| crystal | symmetry | case | experiment | theory | remark | result |
|---|---|---|---|---|---|---|
| NbAl2Mn3 | P4/mmm | - | - | HSE06 | - | density of electronic states g(E) within roughly 0.2 eV on either side of the Fermi level 0.269 states/eV per atom; spin polarization around the Fermi energy -17.82 %; modulus of rigidity (Hill average) 66.85 GPa; Hill-averaged Young's modulus 160.3 GPa; C11 143.8 GPa; C12 68.43 GPa |
| Al5Ni4Ta2Ge | I4/mmm, tetragonal | - | - | r2SCAN | - | theoretical density 8.334 g/cm³; nearest-neighbor distance averaged over all atoms 2.538 Å; unit-cell edge length a 4.000 Å; cell length c 20.03 Å; Al–neighbour distance averaged over the 4 closest atoms 2.489 Å; Ge–neighbour distance averaged over the 4 closest atoms 2.471 Å |
| Ga5Sb3N6As2 | P3m1, trigonal | - | - | HSEsol | - | theoretical band gap Eg 0.00 eV |
| Zn5S2SeTe2 | Cm, monoclinic | +1% biaxial strain in the (001) plane | - | GW (G0W0 from r2SCAN) | - | theoretical direct gap Eg,dir 2.260 eV |
| Pt | Fm-3m | - | density = 21.4 g/cm³ (fcc, 293 K), a = 3.92 Å (fcc) | PBEsol | - | theoretical density 21.57 g/cm³; nearest-neighbor distance averaged over all atoms 2.769 Å; unit-cell edge length a 3.916 Å; ⟨dNN⟩ (Pt site, 12-fold coordination) 2.769 Å |
| ordered Cd0.6Hg0.4Se | R3m, rhombohedral | +0.5% biaxial strain in the (10-10) plane | - | Stillinger-Weber (force field) | without LO-TO splitting | maximum zone-center phonon frequency (no LO-TO splitting) 253 1/cm |
| MoLi2NaF6 | R-3, rhombohedral | -3% uniaxial strain along [0001] | - | HSE06 | - | magnetization M 0.30 Bohr magnetons per atom |
| Cs3Cl2I | P-3m1, trigonal | - | - | PBEsol | - | enthalpy of formation -1.90 eV/atom |
| Zn4CoMn | P4/mmm, tetragonal | - | - | PET-OMat-S (machine-learned potential) | - | atomic volume 13.4 Å³ per atom |
| Ca2SeF2 | I4/mmm, tetragonal | - | - | ωB97X | - | theoretical direct gap Eg,dir 8.826 eV |
| Y2GeS | R-3m, rhombohedral | - | - | HSEsol | - | softest optical mode frequency at q = 0 (negative if unstable) 136.3 1/cm |
| stannite-type SnCdCu2Te4 | - | - | - | vdW-DF3-opt1 | - | theoretical band gap Eg 0.00 eV |
| barium monoferrite (BaFe2S4) | I4/m | - | - | HSE06 | - | magnetization M 0.00 Bohr magnetons per atom |
| BeZnGe2P2As2 | P1 | - | - | PBEsol | doubtful | ε(0) 14.3 |
| CuGePTe | R3m, rhombohedral | - | - | PBEsol | without LO-TO splitting | maximum zone-center phonon frequency (no LO-TO splitting) 350 1/cm |
| cubic magnesium peroxide | - | - | - | LDA | - | atomic volume 9.1 Å³ per atom |
| fluorite-type lutetium dihydride | Fm-3m, cubic | - | band gap = 0 eV (cubic fluorite, metallic, no gap) | HISS+SOC | - | theoretical band gap Eg 0.00 eV |
| Al2NiMo | Fm-3m, cubic | +3% biaxial strain in the (001) plane | - | HSE06 | without LO-TO splitting | maximum zone-center phonon frequency (no LO-TO splitting) 315 1/cm |
| Be2Zn2SeTe3 | Cm | - | - | r2SCAN+D4 | - | electron effective mass 0.22 m_e |
| NbTe2Cl2 | C2/m | - | - | r2SCAN+D3(BJ) | without LO-TO splitting | maximum zone-center phonon frequency (no LO-TO splitting) 283 1/cm |
| AuCuBeSiSe4 | I-4, tetragonal | - | - | PBEsol+U | - | theoretical band gap Eg 0.38 eV |
| ordered Zn0.2Cd0.8Se | R3m, rhombohedral | - | - | PBEsol | without LO-TO splitting | maximum zone-center phonon frequency (no LO-TO splitting) 221 1/cm |
| half-Heusler IrZrAs | F-43m, cubic | - | - | BEEF-vdW | - | atomic volume 19.6 Å³ per atom |
| Ta2W2S7Se | P3m1, trigonal | - | - | r2SCAN+D3(BJ) | - | density of electronic states g(E) within roughly 0.4 eV on either side of the Fermi level 0.327 states/eV per atom |
| VCu2NaSe4 | P-42m, tetragonal | - | - | HSE06 | - | theoretical direct gap Eg,dir 1.892 eV |
| PbO2 | C2/m | - | PbO2 (P42/mnm): highest zone-centre phonon = 653 cm⁻¹ (Raman) | r2SCAN | without LO-TO splitting | maximum zone-center phonon frequency (no LO-TO splitting) 636 1/cm |
| TiTaSi2C4 | P3m1, trigonal | - | - | HISS+SOC | - | theoretical band gap Eg 0.00 eV |
| Ga3Os | P4_2/mnm, tetragonal | at 6 GPa | - | PBEsol | - | theoretical band gap Eg 0.53 eV |
| KLiTl2O2 | Cm | - | - | r2SCAN+D3(BJ)-ATM | - | electron effective mass 0.47 m_e |
| YHf2N3 | P-3m1 | - | - | r2SCAN+SOC | - | enthalpy of formation -1.94 eV/atom |
| ditantalum silicide (Ta2Si) | I4/mcm, tetragonal | - | formation enthalpy = -125.6 kJ/mol (298 K) | r2SCAN | - | enthalpy of formation -0.61 eV/atom |
| Hf2TiB6 | P6/mmm, hexagonal | - | - | PBEsol | - | atomic volume 9.3 Å³ per atom |